marcasite FeTe2 [Pnnm], at 1.5 GPa; r2SCAN; V/N: 20.8 Å³/atom; vs expt.: FeTe2 (Pnnm) at ambient pressure: volume = 21.44 Å³/atom (diffraction)